DFT results

HoAu3Al7 intermetallic (R-3c, #167) | r2SCAN+rVV10 | volume: 17.6 Å³ per atom; vs experiment: volume 17.58 Å³/atom (diffraction)